First-principles data

1. orthorhombic LiAgCaBr<sub>4</sub> in Imma: r²SCAN+rVV10 electron mass parallel to the b-axis 0.30 mₑ, electron m* (∥ c) 0.37 mₑ, effective electron mass in the a direction 0.41 mₑ
2. 4M-YSeF: r2SCAN elastic constant C<sub>11</sub> 116 GPa, elastic constant C<sub>12</sub> 36.9 GPa, elastic constant C<sub>13</sub> 70.2 GPa, elastic constant C<sub>22</sub> 137 GPa, elastic constant C<sub>23</sub> 46.1 GPa, elastic constant C<sub>33</sub> 106 GPa
3. monoclinic NaAsI<sub>4</sub> in C2/c: r²SCAN+rVV10 enthalpy of formation -0.6 eV per atom
4. hexagonal YPt<sub>2</sub>Al in P6<sub>3</sub>/mmc: r2SCAN free-carrier plasma frequency 4.92 eV, v<sub>F</sub>,rms 5.90 ×10⁵ m/s, bulk resistivity × electron mean free path 13.4 ×10⁻¹⁶ Ω m², plasma frequency along the direction where it is lowest 4.49 eV, largest intraband plasma frequency 5.12 eV, resistivity scaling figure of merit ρλ for the best axis 13.0 ×10⁻¹⁶ Ω m²
5. hexagonal CaSe in P6<sub>3</sub>/mmc: r²SCAN+rVV10 ⟨q<sub>Bader</sub>⟩(Ca) 1.49 e, ⟨q<sub>Bader</sub>⟩(Se) -1.49 e
6. orthorhombic KSr<sub>4</sub>(BO<sub>3</sub>)<sub>3</sub> in Ama2: r2SCAN cell volume per atom 13 Å³/atom [observed: volume 13.40 Å³/atom (295 K, diffraction)]
7. monoclinic La<sub>6</sub>Ir<sub>2</sub>TeSe<sub>3</sub> in C2/m: r²SCAN+rVV10 density of states at the Fermi level 0.51 per eV per atom
8. C13H13NO3S in P21: r²SCAN+rVV10 cell volume per atom 10 Å³/atom
9. MoSe2 in P-6m2: r²SCAN + spin-orbit coupling valence-band spin splitting 0.00 meV, conduction-band spin splitting Δ<sub>c</sub> 26 meV
10. tetragonal NaAuC<sub>2</sub> in P4/mmm: r2SCAN nearest-neighbour spacing d(C–C) 1.24 Å, first-neighbor distance r(Au–C) 1.98 Å, first-neighbor distance r(Na–C) 2.71 Å
11. LaPt3 in R-3m: r2SCAN nearest-neighbour spacing d(Pt–Pt) 2.71 Å, first-neighbor distance r(La–Pt) 3.11 Å
12. orthorhombic RhCu<sub>5</sub>Al<sub>6</sub> in Cmmm: r2SCAN density of states at the Fermi level 0.18 per eV per atom
13. NaCa2Al2(PO4)2(OH)F4·2H2O in P21/m: r²SCAN + spin-orbit coupling valence-band spin splitting 0.00 meV, linear spin-splitting coefficient for holes 0.00 eV Å, conduction-band spin splitting Δ<sub>c</sub> 0.00 meV, spin-splitting parameter α of the conduction band 0.00 eV Å
14. orthorhombic KCo<sub>3</sub>Fe(PO<sub>4</sub>)<sub>3</sub> in Pnnm: r²SCAN+U first-neighbor distance r(P–O) 1.51 Å, first-neighbor distance r(Co–O) 1.98 Å, first-neighbor distance r(Fe–O) 2.03 Å, first-neighbor distance r(K–O) 2.75 Å
15. monoclinic MnRhSe<sub>4</sub> in P2/m: r²SCAN+rVV10 3d orbital population per Mn atom (occupied states) 5.3, occupied Mn 3d band center relative to the Fermi level -3.33 eV, 4d orbital population per Rh atom (occupied states) 7.9, occupied Rh 4d band center relative to the Fermi level -2.66 eV, 4p orbital population per Se atom (occupied states) 4.3, occupied Se 4p band center relative to the Fermi level -3.22 eV
16. Nb2SeS3 in P3m1: r²SCAN+rVV10 imaginary part of the interband dielectric function at 0.5 eV 1.7, imaginary part of the interband dielectric function at 0.75 eV 0.79, imaginary part of the interband dielectric function at 1 eV 2.6, imaginary part of the interband dielectric function at 1.25 eV 5.5, imaginary part of the interband dielectric function at 1.5 eV 4.9, imaginary part of the interband dielectric function at 2 eV 5.9
17. KGdMgSe3 in Cmcm: r²SCAN+rVV10 electron m* (∥ c) 9.8 mₑ, effective electron mass in the a direction 15 mₑ
18. orthorhombic Zr<sub>4</sub>MnN<sub>2</sub> in Cmcm: r2SCAN elastic constant C<sub>44</sub> 104 GPa, elastic constant C<sub>55</sub> 117 GPa, elastic constant C<sub>66</sub> 117 GPa
19. monoclinic Mn<sub>3</sub>Au<sub>7</sub> in C2/m: r2SCAN ρλ along the worst axis 20.1 ×10⁻¹⁶ Ω m²
20. hexagonal Y<sub>10</sub>Sn<sub>3</sub>As<sub>3</sub> in P-62m: r2SCAN V<sub>zz</sub> at the Sn nucleus 9.41 ×10²¹ V/m², (V<sub>xx</sub> − V<sub>yy</sub>)/V<sub>zz</sub> at the Sn site 0.10, V<sub>zz</sub> at the As nucleus 4.59 ×10²¹ V/m², (V<sub>xx</sub> − V<sub>yy</sub>)/V<sub>zz</sub> at the As site 0.17, magnitude of the As quadrupole coupling constant 34.5 MHz, max. NQR freq. (As) 17.4 MHz
21. monoclinic BaNp(PO<sub>4</sub>)<sub>2</sub> in C2/c, Np-237 Moessbauer spectrometry: r2SCAN Np Mössbauer isomer shift with respect to NpAl<sub>2</sub> -4 mm/s
22. GaTaO4 in Pbcn: r²SCAN + spin-orbit coupling valence-band spin splitting 0.00 meV, linear spin-splitting coefficient for holes 0.00 eV Å, conduction-band spin splitting Δ<sub>c</sub> 0.00 meV, spin-splitting parameter α of the conduction band 0.00 eV Å
23. Rb3TiCl4F2 in I4/mmm: HSE06 computed band gap E<sub>g</sub> 3.7 eV
24. cubic Sr<sub>3</sub>GaO in Pm-3m: r²SCAN+rVV10 logarithmic volume derivative of the magnetic moment 0.71, bulk modulus 45.1 GPa